First-principles data

InAl₂As₃ (Cm) by DFT (PBEsol) => hole mass (harmonic mean over directions) 0.196 m_e
TaNbV₂O₁₀ (Pm) by HSE06 hybrid DFT => calculated smallest direct gap 3.305 eV
WSi (P6̄m2) by DFT (PBE) => volume 15 Å³/atom
WSe2, sheet, +4% biaxial strain in its plane by optB86b-vdW => lowest optical phonon at the zone centre (negative if imaginary) 163.8 cm⁻¹
rock salt silver monochloride, (111) plane strained biaxially by -2% by GFN1-xTB (tight binding) => calculated band gap 1.8 eV; vs measured: unstrained AgCl (rock-salt, Fm-3m): band gap = 3.2 eV (300 K, indirect)
Co₄GaGe₃ (R3), (112̄0) plane strained biaxially by -2% by CHGNet 0.3.0 (machine-learned potential) => volume 12 Å³/atom
germanium(II) selenide (P6₃mc) by HSE06 hybrid DFT => calculated smallest direct gap 1.874 eV; vs measured: GeSe (Pnma): smallest direct gap = 1.15 eV (single crystal, room-temperature absorption)
Ga2PAs (P3m1), +2.4% biaxial strain in the (0001) plane by PBE+D3 => volume 23 Å³/atom
InAlPI (P4mm), cell parameters taken from InGaPI by SCAN => density of states within about 0.2 eV of the Fermi level 0.334 states/eV per atom, mean Fermi velocity 5.988 10⁵ m/s
Fe₇Ni (C2/m), uniaxially strained by +1.6% along [100] by PET-OMat-S (machine-learned potential) => energy relative to the unstrained cell 2.211 meV/atom, uniaxial stress, positive in tension 3.773 GPa
LiCu₂P₂ (I4/mmm), uniaxially strained by +1.2% along [001] by DFT (PBE) (remark: doubtful) => mean transverse strain -0.486 %
VNi₂Pb (Fm3̄m) by PET-OMat-S (machine-learned potential) => energy of formation 0.2 eV/atom
Ni₂AgIn₃ (Cmmm) by r2SCAN meta-GGA => energy of formation -0.1 eV/atom
Sr₂TiFeO₆ (P4/mmm) by r2SCAN meta-GGA => net moment 0.4 μB/atom
SrCd₂Ag (P4/mmm) by DFT (PBEsol) => density 7.293 g/cm³, mean distance to the nearest neighbour 3.042 Å, lattice constant a 3.535 Å, lattice constant c 7.660 Å, mean distance from the Cd site to its 13 nearest neighbours 3.267 Å
Pb₂RuGeO₆ (I4/m) by RPBE => net moment 0.2 μB/atom
In₂PAs (R3m), (112̄0) plane strained biaxially by -1.2% by DFT (PBE) => lattice constant a 4.265 Å, lattice constant c 20.80 Å, density 5.051 g/cm³, mean distance to the nearest neighbour 2.588 Å, shortest distance from In to its first shell of neighbours 2.565 Å, longest distance from In to its first shell of neighbours 2.654 Å
C36 Laves phase TiCo₂, uniaxially strained by -2% along [0001] by MEAM (force field) => volume 12 Å³/atom; vs measured: unstrained TiCo2 (Fd-3m): volume = 12.55 Å³/atom (diffraction)
Na₂Zn₂SiSe (P4mm), (001) plane strained biaxially by +1.5% by PET-OMAD-S (machine-learned potential) => energy relative to the unstrained cell 2.059 meV/atom, mean in-plane stress, positive in tension 1.035 GPa
HfSnO₄ (Pnc2) by PW91 => energy of formation -2.6 eV/atom
Cd₄Mg₂S₃Se₃ (P3m1) by MACE-MPA-0 (machine-learned potential) => shear modulus (Hill average) 15.25 GPa, Young's modulus (Hill average) 41.22 GPa, elastic constant C11 67.58 GPa, elastic constant C12 39.32 GPa, elastic constant C13 31.41 GPa, elastic constant C33 76.36 GPa
tetragonal zirconium trialuminide by PET-OMAD-S (machine-learned potential) => volume 17 Å³/atom; vs measured: volume = 17.26 Å³/atom (diffraction)
As₃InS₃Se₃ (R3m) by PET-OMAD-S+D3(BJ) (machine-learned potential) => bulk modulus 51 GPa
PbGe₂SnTe₅ (P3m1), P3m1-ordered, unlike-pair fraction 20% by vdW-DF-cx => density of states within about 0.4 eV of the Fermi level 0.494 states/eV per atom